Calculations on the (11-20) surface plane of skutterudite Rh₂Ge₃Se₃ (terminated by a half layer of Rh₄Ge₂Se₂, with Ge₂Se₂ beneath) with r2SCAN yield a scalar surface stress ½ Tr f (positive if tensile) of 0.2 N/m.

With r2SCAN, we obtain for the (010) surface of Li2CoGeS4 (Pc) (ending in LiCoS2 over S) an outward relaxation of surface S atoms relative to the slab center of 0.12 Å, an outward relaxation of surface Co atoms relative to the slab center of -0.42 Å and an outward relaxation of surface Li atoms relative to the slab center of -0.12 Å.

Calculations on BaMoO3 (P4/mmm) with r2SCAN+U yield a ΔEf of -2.6 eV/atom. Experimentally, BaMoO3 (cubic perovskite, Pm-3m) has a formation enthalpy of -1228 kJ/mol (powder, 298.15 K, oxygen bomb calorimetry).

Calculations on Al_N in ordered Sc₀.₁₂₅Al₀.₈₇₅N (#8) (site multiplicity 4, Wyckoff letter b, coordinates 0.03, 0.26, 0.18) with HSE06 (remark: further charges may be stable) yield a free-to-bound emission linewidth at 300 K (electron capture in charge state +3) of 0.51 eV.

With HSE06, we obtain for Co_Si in 3C-SiC a zero-phonon line for electron capture in charge state +1 of 1.21 eV, a relaxation energy E_rel (electron capture, initial charge +1) of 0.41 eV, an average phonon energy for electron capture in charge state +1 of 84 meV, a S (Huang–Rhys, lower bound) for e⁻ capture at q = +1 of 4.9, a classical electron capture barrier ΔEb (initial charge +1) of 0.39 eV and a peak photon energy emitted if electron capture by the +1 charge state is radiative of 0.80 eV.

With DD-RSH-CAM, we obtain for Prᵢ in cuspidine-type Pr₄Ga₂O₉ (remark: further charges may be stable; 4f levels left out) a transition level (3+/+) above Ev of 5.22 eV and a transition level (3+/+) below Ec of 1.44 eV.

With r2SCAN with HSE06 band edges, we obtain for V_N in alpha-P₃N₅ (#15) (8f position, fractional coordinates 0.13, 0.36, 0.19, with the compound's decomposition products as reservoirs) (remark: further charges may be stable) a formation energy for EF in the middle of the band gap of 2.24 eV.

Calculations on Zr_Ba in Ruddlesden–Popper Ba₃Zr₂O₇ (Wyckoff position 4e at (0, 0, 0.19)) with DD-RSH-CAM (remark: further charges may be stable) yield a double donor level (2+/+) above Ev of 5.09 eV, a double donor level (2+/+) below Ec of 0.84 eV, a donor level (+/0) above Ev of 5.29 eV and a donor ionization energy (+/0) of 0.64 eV.

With r2SCAN, we obtain for a configurationally random alloy of Zr₅Pt₀.₇₅Ir₂.₂₅ (#193) an avg. NN spacing (Zr–Pt) of 2.90 Å, an avg. NN spacing (Zr–Ir) of 2.87 Å, an average Pt–Pt nearest-neighbor distance of 3.18 Å, an avg. NN spacing (Pt–Ir) of 3.22 Å and an average Ir–Ir nearest-neighbor distance of 3.22 Å.

With r2SCAN+rVV10 with HSE06 band edges, we obtain for V_Mg in ordered Mg₀.₅Zn₀.₅Se (#26) a zero-phonon line for electron capture in charge state -1 of 1.48 eV, a relaxation energy E_rel (electron capture, initial charge -1) of 0.42 eV, an average phonon energy for electron capture in charge state -1 of 24 meV, a S (Huang–Rhys, lower bound) for e⁻ capture at q = -1 of 17.5, a classical electron capture barrier ΔEb (initial charge -1) of 0.69 eV and a peak photon energy emitted if electron capture by the -1 charge state is radiative of 1.07 eV.

Calculations on Ga_Y in YAg₂GaS₄ (#1) (1a (0.86, 0.08, 0.44), allowed μi giving the lowest defect ΔHf) with r2SCAN with HSE06 band edges yield a formation energy in the 0 charge state with the Fermi level at the valence band maximum of 0.53 eV, a formation energy in the -1 charge state with the Fermi level at the valence band maximum of 2.69 eV and a formation energy in the -2 charge state with the Fermi level at the valence band maximum of 4.71 eV.

With HSE06, we obtain for the (11-20) surface plane of La₃AgSiS₇ (#173) (terminated by a half layer of Ag₂Si₂S₂, with S beneath, from the bulk band edges) an electron affinity χ of 3.4 eV.